How well do first-principles methods describe rhombohedral Sb (R-3m)?

C44: measured: 39.6 GPa (trigonal, single crystal, 298 K); 39.5 GPa (295 K, quoted from Pace et al.) | calculated: PET-OMat-S (machine-learned potential) 23.43 GPa; r2SCAN+rVV10 38.4 GPa; DFT (r2SCAN) 30 GPa; rev-vdW-DF2 33.7 GPa; r2SCANh 31.1 GPa; SCAN 39.7 GPa; DFT (LDA) 39.55 GPa; optB86b-vdW 35.9 GPa; vdW-DF-cx 41.7 GPa; r2SCAN+D3 38.9 GPa; DFT (PBE) 28.06 GPa; PBE0 34.6 GPa; HSEsol 44.6 GPa; DFT (PBEsol) 41.66 GPa
Lattice constant c: measured: 11.279 Å (arsenic structure, 299 K, X-ray diffraction); 11.232 Å (78 K, diffraction); 11.274 Å | calculated: DFT (PBE) 11.49 Å; PBE0 11.71 Å; r2SCAN0 11.87 Å; DFT (PBEsol) 11.05 Å; BEEF-vdW 12.33 Å; SCAN 10.9 Å; OFR2 11.19 Å; optB86b-vdW 11.31 Å; rVV10 11.68 Å; HSEsol 11.26 Å; DFT (LDA) 10.95 Å; AM05 11.13 Å; HSE06+D3 10.94 Å; DFT (r2SCAN) 11.61 Å
C13: measured: 27 GPa (trigonal, single crystal, 298 K); 29.2 GPa (single crystal, 295 K); 26.4 GPa (single crystal, ultrasonic pulse echo); 27.6 GPa (α-As type) | calculated: PBE0 21.3 GPa; HSEsol 25.4 GPa; DFT (PBEsol) 27.66 GPa; HSE06+D3 29.9 GPa; MACE-MPA-0 (machine-learned potential) 27.31 GPa; PBE+D3 28.4 GPa; OFR2 33.4 GPa; AM05 23.4 GPa; optB88-vdW 21 GPa; r2SCAN+D4 21.9 GPa; rVV10 21.4 GPa; DFT (LDA) 26.72 GPa; DFT (r2SCAN) 19.3 GPa; DFT (PBE) 19.83 GPa